DFT results

When a two-dimensional crystal of BiSbS<sub>3</sub> is calculated with PBEsol, the electron band mass is 0.16 m_0.

We ran TPSS on the Sc-Nb-Fe compound ScNb<sub>4</sub>Fe<sub>5</sub> in P4/mmm, no. 123 and found that its D(E) averaged from about 0.2 eV below to about 0.2 eV above E<sub>F</sub> is 0.762 states/eV per atom, its DOS spin polarization near E<sub>F</sub> is 63.27 % and its largest atomic spin magnetic moment is 1.425 μB.

When BaBiO3 in P-1 is calculated with PBEsol, the cell parameter a is 6.117 Å, the b is 6.119 Å, the c-axis length is 6.148 Å, the calculated density is 7.992 g/cc and the average nearest-neighbor distance ⟨d<sub>NN</sub>⟩ is 2.257 Å. In the lab, BaBiO3 (orthorhombic) shows a density of 7.88 g/cm³.

When RbCdInI<sub>4</sub>Br<sub>2</sub> in C2, no. 5 (under biaxial strain of +0.75% in the (001) plane) is calculated with DD-RSH-CAM, the calculated E<sub>g</sub> is 4.02 eV.

We ran r²SCAN on Ir<sub>3</sub>RuO<sub>8</sub> (iridium ruthenium oxide) in Immm, no. 71 and found that its longest Ru bond length in the first coordination shell is 1.986 Å.

When Sb<sub>2</sub>PTe<sub>3</sub> in Cm, no. 8 (+1% [001] uniaxial strain) is calculated with r2SCAN+D3(BJ) (remark: doubtful: the cells may differ in a second way, such as a distortion that only some of them made, so their differences needn't come from the stated change), the calculated density is 6.032 g/cc, the average nearest-neighbor distance ⟨d<sub>NN</sub>⟩ is 2.777 Å, the shortest P–neighbor distance in the first coordination shell is 2.528 Å, the longest P bond length in the first coordination shell is 3.586 Å and the avg. transverse strain ε<sub>T</sub> is -0.520 %.

We ran SG4 on Fr<sub>2</sub>HfF<sub>6</sub> (francium hafnium fluoride) in P-3m1, no. 164 and found that its V/N is 20.8 A^3/atom.

We ran optB88-vdW on GaAl<sub>3</sub>P<sub>2</sub>Sb<sub>2</sub> in Amm2, no. 38 (-3% axial strain along [001] at fixed cross-section) and found that its electron band mass is 0.16 m_0.

When CdGa<sub>4</sub>Sb<sub>4</sub>S in R3m, no. 160 is calculated with WC, the E<sub>f</sub> is -0.21 eV per atom.

We ran BEEF-vdW on the Cr-Co-Pt compound CrCoPt<sub>6</sub> in P4mm, no. 99 (under biaxial strain of +2% in the (001) plane) and found that its D(E) averaged from about 0.4 eV below to about 0.4 eV above E<sub>F</sub> is 1.320 states/eV per atom and its largest atomic spin magnetic moment is 2.877 μB.

When the Au-Ag-Cu-Sn compound Au<sub>7</sub>AgCuSn<sub>3</sub> in Imm2, no. 44 is calculated with HISS, the D(E) averaged from about 0.4 eV below to about 0.4 eV above E<sub>F</sub> is 0.261 states/eV per atom.

We ran r²SCAN on NaMg<sub>2</sub>InSe<sub>4</sub> (sodium magnesium indium selenide) in Ama2, no. 40 and found that its V/N is 28.1 A^3/atom.

When NaGaCl<sub>3</sub>Br in Cm, no. 8 is calculated with PBEsol (remark: doubtful), the directionally averaged hole effective mass (harmonic mean) is 1.986 m_0.

We ran LDA on Mn2Ga3 in P-3m1 (-3.6% biaxial strain in the (0001) plane) and found that its D(E) averaged from about 0.2 eV below to about 0.2 eV above E<sub>F</sub> is 0.542 states/eV per atom, its DOS spin polarization near E<sub>F</sub> is 16.43 %, its largest atomic spin magnetic moment is 1.309 μB, its strain energy is 45.08 meV/atom and its mean biaxial stress (tension positive) is -15.55 GPa.

We ran PBEsol+SOC on lanthanum ferrite in P4mm, no. 99 and found that its largest atomic spin magnetic moment is 3.576 μB and its maximum absolute local orbital moment is 0.030 μB. In the lab, LaFeO3 (orthorhombic perovskite, Pnma) shows an ordered moment of 4.6 μB (for Fe).

We ran LDA on tantalum phosphide in P6<sub>3</sub>/mmc, no. 194 and found that its V/N is 18.4 A^3/atom.

When the Ti-Ni compound Ti<sub>7</sub>Ni<sub>6</sub> in R-3m, no. 166 (under biaxial strain of +1.5% in the (0001) plane, other dimensions fixed) is calculated with HSE06, the D(E) averaged from about 0.4 eV below to about 0.4 eV above E<sub>F</sub> is 0.840 states/eV per atom, the strain energy is 6.890 meV/atom and the mean biaxial stress (tension positive) is 5.303 GPa.

We ran HSE06+D3(BJ) on C<sub>6</sub>H<sub>5</sub>FN<sub>2</sub> in P-1, no. 2 and found that its E<sub>f</sub> is -0.16 eV per atom.

When CaAg<sub>2</sub>S<sub>2</sub> (calcium silver sulfide) in P-3m1, no. 164 is calculated with PBEsol, the calculated E<sub>g</sub> is 0.77 eV.

When TaSbO<sub>5</sub> in Pmc2<sub>1</sub>, no. 26 is calculated with WC, the directionally averaged hole effective mass (harmonic mean) is 2.163 m_0.

When rock-salt InP in Fm-3m is calculated with HSEsol, the bulk modulus K is 94 GPa. In the lab, it shows a bulk modulus of 130 GPa (6-coordinate, high-pressure phase).

When Ba<sub>2</sub>CoAuN<sub>2</sub> (barium cobalt gold nitride) in Pmmm, no. 47 (using the Ba<sub>2</sub>CoCuN<sub>2</sub> cell parameters) is calculated with r²SCAN, the net spin moment is 0.00 μ_B/atom.

We ran LDA on Sr<sub>2</sub>NiO<sub>4</sub> (strontium nickel oxide) in I4/mmm, no. 139 (ferromagnetically ordered) (remark: doubtful: it includes the strain energy of another functional's geometry) and found that its E<sub>f</sub> is -2.45 eV per atom.

When η-AuSn<sub>4</sub> in Ccce, no. 68 (+1.2% [100] uniaxial strain) is calculated with r²SCAN, the D(E) averaged from about 0.2 eV below to about 0.2 eV above E<sub>F</sub> is 0.412 states/eV per atom and the applied uniaxial stress (σ > 0 for tension) is 0.684 GPa.

We ran HISS on K<sub>2</sub>Li<sub>2</sub>HfSe<sub>4</sub> (potassium lithium hafnium selenide) in C2/m, no. 12 (remark: doubtful) and found that its directionally averaged hole effective mass (harmonic mean) is 0.575 m_0.

When CoPdS<sub>2</sub> (cobalt palladium sulfide) in P-6m2, no. 187 is calculated with PBEsol, the E<sub>f</sub> is -0.27 eV per atom.

We ran PBEsol on the Ta-Ni-Al-Ga compound TaNi<sub>3</sub>AlGa in Pmma, no. 51 and found that its E<sub>f</sub> is -0.45 eV per atom.

When Ru<sub>2</sub>TaVO<sub>8</sub> (ruthenium tantalum vanadium oxide) in Imm2, no. 44 (under biaxial strain of +2.4% in the (010) plane) is calculated with r2SCAN+SOC, the calculated E<sub>g</sub> is 0.00 eV.

We ran rMS-RPBEl on Hf<sub>4</sub>ZrSSe<sub>9</sub> in Cm, no. 8 and found that its calculated E<sub>g</sub>^dir is 0.807 eV.

We ran RS-DDH on Ba2LaTaO6 in R-3 (+1.5% uniaxial strain along [1-100]) and found that its calculated E<sub>g</sub>^dir is 5.636 eV.

We ran SG4 on ordered In<sub>0.75</sub>Al<sub>0.25</sub>B<sub>2</sub> in P6/mmm, no. 191 and found that its E<sub>f</sub> is 0.34 eV per atom.

We ran PBEsol on PbZnSSe in P6<sub>3</sub>mc, no. 186 (using the HgZnSSe cell parameters) and found that its calculated E<sub>g</sub> is 0.52 eV.